Calculated properties

Within GGA-PBEsol, ordered Ge1.5Si1.5N4 in Imm2 is found to have a cell length a of 5.652 Å, a cell parameter along the b axis of 5.675 Å, a c of 8.012 Å, a ρ_calc of 5.353 g cm⁻³, an average nearest-neighbor distance of 1.861 Å and a minimum first-shell coordination distance d_min of Ge of 1.862 Å. SnWO5 in Pmn21 was studied in GGA-PBE, where its cell length a equals 3.817 Å, its cell parameter along the b axis equals 3.893 Å, its c equals 13.66 Å, its ρ_calc equals 6.259 g cm⁻³, its average nearest-neighbor distance equals 1.900 Å and its minimum first-shell coordination distance d_min of Sn equals 1.955 Å. Ga2NP in Pm (+1% biaxial strain in the (100) plane) was studied in GGA-PBEsol, where its cell length a equals 6.034 Å, its cell parameter along the b axis equals 3.541 Å, its c equals 11.71 Å, its ρ_calc equals 4.897 g cm⁻³, its average nearest-neighbor distance equals 2.084 Å and its minimum first-shell coordination distance d_min of N equals 1.956 Å. Fe2NiRu in P4/mmm (at 10 GPa) was studied in GGA-PBE, where its cell length a equals 2.981 Å, its c equals 5.212 Å, its ρ_calc equals 9.732 g cm⁻³, its average nearest-neighbor distance equals 2.452 Å, its minimum first-shell coordination distance d_min of Ni equals 2.431 Å and its distance from nickel to the furthest atom in its first coordination sphere equals 2.981 Å. Within GGA-PBEsol, ordered Cd0.75Zn0.25Se0.75Te0.25 in P3m1 is found to have a cell length a of 4.300 Å, a c of 14.08 Å, a ρ_calc of 5.652 g cm⁻³ and an average nearest-neighbor distance of 2.589 Å. Within GGA-PBEsol, Ag3AsLi3P in P3m1 (at 10 GPa) is found to have a cell length a of 4.214 Å, a c of 7.448 Å, a ρ_calc of 6.527 g cm⁻³, an average nearest-neighbor distance of 2.422 Å, a minimum first-shell coordination distance d_min of Li of 2.365 Å and a distance from lithium to the furthest atom in its first coordination sphere of 2.804 Å. Within GGA-PBE, Al2Si2Sr in P-3m1 is found to have a cell length a of 4.207 Å, a c of 7.437 Å, a ρ_calc of 2.881 g cm⁻³ and an average nearest-neighbor distance of 2.665 Å. Measurements on it find a = 4.19, c = 7.429 Å (trigonal CaAl2Si2-type, powder XRD). HfN6Zr5 in P-6m2 (+2.4% biaxial strain in the (11-20) plane) was studied in GGA-PBE, where its cell length a equals 3.234 Å, its c equals 16.87 Å, its ρ_calc equals 7.958 g cm⁻³, its average nearest-neighbor distance equals 2.301 Å, its minimum first-shell coordination distance d_min of N equals 2.284 Å and its distance from nitrogen to the furthest atom in its first coordination sphere equals 2.373 Å. Li16N8OTa2 in R-3 was studied in GGA-PBE, where its cell length a equals 5.980 Å, its c equals 25.47 Å, its ρ_calc equals 3.795 g cm⁻³, its average nearest-neighbor distance equals 2.010 Å, its minimum first-shell coordination distance d_min of O equals 1.968 Å and its distance from oxygen to the furthest atom in its first coordination sphere equals 2.041 Å. MnCo4Ni3 in P-4m2 was studied in GGA-PBEsol, where its cell length a equals 3.490 Å, its c equals 6.943 Å, its ρ_calc equals 9.168 g cm⁻³, its average nearest-neighbor distance equals 2.441 Å, its minimum first-shell coordination distance d_min of Co equals 2.430 Å and its distance from cobalt to the furthest atom in its first coordination sphere equals 2.492 Å. ordered BaHf0.5Ti0.5Se3 in P-3m1 (+1% uniaxial strain along [0001]) was studied in GGA-PBEsol, where its cell length a equals 7.006 Å, its c equals 6.151 Å, its ρ_calc equals 6.192 g cm⁻³, its average nearest-neighbor distance equals 2.762 Å, its minimum first-shell coordination distance d_min of Ba equals 3.504 Å and its distance from barium to the furthest atom in its first coordination sphere equals 3.732 Å. Within GGA-PBE, a 2D sheet of HfPt2SSe5 (-1% uniaxial strain along a shortest lattice vector) is found to have a cell length a of 3.691 Å, a cell parameter along the b axis of 18.74 Å, an average nearest-neighbor distance of 2.522 Å, a height difference Δz between the highest and lowest atoms of 3.217 Å, a minimum first-shell coordination distance d_min of Hf of 2.517 Å and a distance from hafnium to the furthest atom in its first coordination sphere of 2.765 Å. Si4TaTi2V in Pmm2 (at 4 GPa) was studied in GGA-PBEsol, where its cell length a equals 3.453 Å, its cell parameter along the b axis equals 7.487 Å, its c equals 4.295 Å, its ρ_calc equals 6.581 g cm⁻³, its average nearest-neighbor distance equals 2.536 Å and its minimum first-shell coordination distance d_min of Si equals 2.525 Å. tetragonal Ruddlesden-Popper Sr3Hf2O7 in I4/mmm (+0.8% biaxial strain in the (001) plane) was studied in r2SCAN meta-GGA, where its cell length a equals 4.141 Å, its c equals 20.81 Å, its ρ_calc equals 6.812 g cm⁻³, its average nearest-neighbor distance equals 2.192 Å, its minimum first-shell coordination distance d_min of Hf equals 2.060 Å and its distance from hafnium to the furthest atom in its first coordination sphere equals 2.076 Å. Ti2TaPd3Ge3 in Amm2 was studied in r2SCAN meta-GGA, where its cell length a equals 3.764 Å, its cell parameter along the b axis equals 11.34 Å, its c equals 6.591 Å, its ρ_calc equals 9.606 g cm⁻³, its average nearest-neighbor distance equals 2.552 Å and its minimum first-shell coordination distance d_min of Pd equals 2.449 Å. Within GGA-PBE, L10 PdPt is found to have a cell length a of 2.793 Å, a c of 3.944 Å, a ρ_calc of 16.27 g cm⁻³, an average nearest-neighbor distance of 2.791 Å, a minimum first-shell coordination distance d_min of Pt of 2.791 Å and a distance from platinum to the furthest atom in its first coordination sphere of 2.793 Å.